Task: estimate the r²SCAN result for Al<sub>2</sub>MoNbTi (space group P-1, #2).
Answer: volume 16 Å³ per atom

Experimentally, unstrained LaFeO3 (Pnma) has a volume of 12.14 Å³/atom (275 K, diffraction).
Q: What does SevenNet-l3i5 (machine-learned potential) give for lanthanum ferrite (space group Imma, #74) (+0.8% (001) biaxial strain)?
A: The volume is 13 Å³ per atom.

Q: What does BEEF-vdW give for Ge<sub>2</sub>TeSe<sub>6</sub> (space group P-31m, #162)?
A: The volume is 28 Å³ per atom.

Q: What does GGA-PBEsol give for CrRuP (space group Pnma)?
A: The volume is 13 Å³ per atom.

Task: estimate the MACE-MPA-0 (machine-learned potential) result for ScAgTe2 (space group P3m1).
Answer: volume 30 Å³ per atom

Q: What does PET-MAD-S 1.6 (machine-learned potential) give for Zn<sub>2</sub>TaTi<sub>3</sub>C<sub>2</sub> (space group P3m1, #156)?
A: The volume is 14 Å³ per atom.

In experiments on C10F8 (P21/c) at ambient pressure, the volume is 11.76 Å³/atom (100 K, diffraction).
Q: What does rVV10 give for C<sub>10</sub>F<sub>8</sub> (space group P2<sub>1</sub>/c, #14) (under 0.5 GPa)?
A: The volume is 12 Å³ per atom.

Q: What does SevenNet-0 (machine-learned potential) give for CsGeF<sub>3</sub> (space group R3c, #161)?
A: The volume is 23 Å³ per atom.

Task: estimate the PET-OMat-S (machine-learned potential) result for Pt<sub>2</sub>BaP (space group I4<sub>1</sub>/amd, #141) (+4.5% (110) biaxial strain).
Answer: volume 28 Å³ per atom

Q: What does EAM (force field) give for W2Co3Al3 (space group P4mm) (remark: doubtful: it relaxed to a cell whose proportions differ from the given one's by over 8%)?
A: The volume is 15 Å³ per atom.

Task: estimate the GGA-PBEsol result for Nb<sub>2</sub>SrO<sub>5</sub> (space group Cmmm, #65).
Answer: volume 12 Å³ per atom

Q: What does GGA-PBEsol give for Ag<sub>5</sub>CuLa<sub>4</sub> (space group Amm2, #38)?
A: The volume is 24 Å³ per atom.

Q: What does GGA-PBEsol give for PtAg3Au3In5 (space group P3m1)?
A: The volume is 21 Å³ per atom.

Task: estimate the PET-OMAD-S (machine-learned potential) result for Bi<sub>2</sub>Zr<sub>3</sub>As (space group Cmcm, #63).
Answer: volume 23 Å³ per atom

Task: estimate the r²SCAN result for PbSiGe<sub>2</sub> (space group Pmm2, #25) (+1.5% (001) biaxial strain).
Answer: volume 27 Å³ per atom

Task: estimate the r²SCAN result for Al<sub>2</sub>Rh<sub>3</sub>Mo (space group P4/mmm, #123) (uniaxial strain ∥ [001]: +0.75%).
Answer: volume 14 Å³ per atom